First-principles data

| compound | symmetry | system | method | remark | result | expt. |
|---|---|---|---|---|---|---|
| Cd2STe | R3m | (11-20) surface, 6.7 Å film | PBE | - | calculated VBM–CBM gap 1.49 eV | - |
| beta-Si3N4 | P63/m | B substituting for Si, 1 in 12 | PBE | - | calculated width of the largest electronic gap close to E_F 4.087 eV; calculated ε(lowest unoccupied) − ε(highest occupied) 0.000 eV | undoped Si3N4 (γ, spinel, Fd-3m): band gap = 5.05 eV (direct) |
| TaGe2Sb | R3m | (11-20) facet, slab thickness = 7.3 Å | PET-OMat-S (machine-learned potential) | - | surface formation energy 0.60 J/m² | - |
| ordered Sn0.5Ge0.5Bi2Te4 | C2/m | ultrathin sheet, number of layers: 1 | rev-vdW-DF2 | - | average nearest-neighbor distance ⟨d_NN⟩ 3.057 Å; thickness d from the bottommost to the topmost atom 11.22 Å; a-axis lattice constant 4.374 Å; b 7.591 Å | - |
| ordered W0.5Mo0.5S2 | P-3m1 | Mo_W^{0}, 48-atom simulation cell | HSE06@PBE | - | calculated width of the largest electronic gap close to E_F 1.307 eV; calculated ε(lowest unoccupied) − ε(highest occupied) 1.307 eV | undoped W0.5Mo0.5S2 (alloy, P63/mmc): band gap = 1.4 eV (photoluminescence at ambient conditions) |
| ordered SrCuSi0.5Ge0.5 | Pmm2 | - | revPBE+D3(BJ) | - | average DOS within approximately ±0.4 eV of the Fermi level 0.528 states/eV per atom | - |
| potassium yttrium fluoride (KYF4) | R-3m | (11-20) facet, slab thickness = 7.9 Å | rev-vdW-DF2 | - | electron affinity χ 1.73 eV | - |
| Al5P4As | R3m | Ge substituting for Al (site 2 of 5), 20% Ge | PBE | - | calculated ε(lowest unoccupied) − ε(highest occupied) 0.000 eV | - |
| platinum nickel germanide (PtNiGe2) | P21/c | (010) facet, slab thickness = 8.9 Å | PBE | - | workfunction 4.75 eV | - |
| ordered W0.5Mo0.5Ge0.5Si1.5 | Amm2 | (010) facet, slab thickness = 6.8 Å | PBE+rVV10L | - | workfunction 4.36 eV | - |
| InB2P3 | Imm2 | (100) surface, 3.4 Å film | LDA | - | electron affinity χ 4.01 eV | - |
| GeSe | - | ultrathin sheet | LDA | - | E_vac − E_VBM 4.37 eV | - |
| vulcanite (CuTe) | - | ultrathin sheet, number of layers: 2 | PBE+D3(BJ) | - | workfunction 4.34 eV | - |
| iridium platinum palladium silicide (IrPt2PdSi4) | Pm | - | PET-OMat-S (machine-learned potential) | - | incompressibility 177 GPa | - |
| Hf2ZrSe3Te3 | - | ultrathin sheet | PBE | - | average DOS within approximately ±0.4 eV of the Fermi level 0.210 states/eV per atom | - |
| In5AlP2As4 | Pm | - | PBE+D3(BJ) | - | calculated ε(lowest unoccupied) − ε(highest occupied) 0.019 eV | - |
| indium gallium selenide (InGaSe3) | R3c | (11-20) facet, slab thickness = 13.6 Å | r²SCAN | - | E_vac − E_VBM 6.15 eV | - |
| InGa3As3Sb | Cm | (010) surface, 10.4 Å film | HSE06+D3(BJ)-ATM | - | E_vac − E_VBM 5.20 eV | - |
| ordered SnTe0.5S0.5Se | P2/m | ultrathin sheet, number of layers: 2 | HSE06 | - | calculated VBM–CBM gap 0.00 eV | - |
| ordered Hg0.5Zn0.5Se | P3m1 | (11-20) facet, slab thickness = 8.3 Å | PBE | doubtful: it includes the strain energy of another functional's geometry | surface formation energy 0.15 J/m² | - |
| D022 VAl3 | I4/mmm | - | r²SCAN | - | E_f -0.34 eV/atom | formation enthalpy = -111 kJ/mol (at 298 K, by calorimetry) |
| Na3LiC2O6 | Cm | - | PBE | doubtful: it includes the strain energy of another functional's geometry | E_f -1.74 eV/atom | - |
| scandium indium aluminum sulfide (ScInAl2S6) | R3 | Hg_Al (site 2 of 2), with 12.5% mercury | r²SCAN | - | a-axis lattice constant 6.342 Å; cell parameter along the c axis 17.05 Å; mean distance between the dopant and its 6 nearest neighbours 2.670 Å; lattice volume change on a per-atom basis 1.993 % | - |
| beta-MoSi2 | P6222 | (0001) facet, slab thickness = 11.0 Å | PBE | doubtful: it includes the strain energy of another functional's geometry | surface formation energy 2.01 J/m² | - |